compound	space group	system	measured	functional	result
GdCo2Pb9	P6/mmm	-	-	PBE+U	formation enthalpy 0.26 eV atom⁻¹
zinc-blende BN	-	-1.6% biaxial strain parallel to (001)	unstrained BN (cubic, F-43m): band gap = 6.0 eV (uncertainty 0.5 eV, X-ray emission spectra)	revPBE+D3(BJ)	calculated bandgap energy 4.28 eV
CdBiS$_{2}$Cl	No. 62	-	volume = 23.76 Å³/atom (293 K, diffraction)	PET-OMat-S (machine-learned potential)	average volume per atom 24.9 Å³ per atom
Y$_{4}$PO$_{4}$I	No. 12	-	-	r²SCAN	calculated bandgap energy 0.61 eV
SiGe	No. 160	-0.5% biaxial strain parallel to (11$\bar{2}$0)	-	GFN1-xTB (tight binding)	ΔE vs. the undeformed cell 0.555 meV/atom; ⟨σ$_{∥}$⟩ (tension positive) -0.766 GPa
GeSiCSn	No. 156	+0.8% biaxial strain parallel to (0001)	-	PBE	out-of-plane strain ε$_{⊥}$ for the (0001) orientation -0.243 %
VCrCl$_{6}$	-	two-dimensional (2D) nanosheet, biaxial strain ε$_{∥}$ = +1.5%	-	PBE	magnetic moment per atom 0.62 μB per atom
Cs4GaNbBr12	R-3m	-	-	PBE	orientationally averaged effective hole mass (harmonic average) 2.425 m₀
RbBiO$_{2}$	No. 166	-	-	PBE	lattice constant a 3.661 angstrom; c-axis lattice parameter 19.78 angstrom; D$_{calc}$ 7.083 g/cm^3; average nearest-neighbor distance ⟨d$_{NN}$⟩ 2.581 angstrom
SnPbCd$_{2}$Zn$_{4}$Te$_{8}$	No. 6	-1.2% biaxial strain parallel to (010)	-	PET-MAD-S 1.6 (machine-learned potential)	average volume per atom 32.3 Å³ per atom
V$_{2}$CoIrSi$_{8}$	No. 160	-	-	PET-OMat-S (machine-learned potential)	elastic tensor component C$_{44}$ 106.2 GPa
Ge3Si3N8	R3	+0.8% biaxial strain in the (0001) plane	-	optB88-vdW	calculated bandgap energy 3.02 eV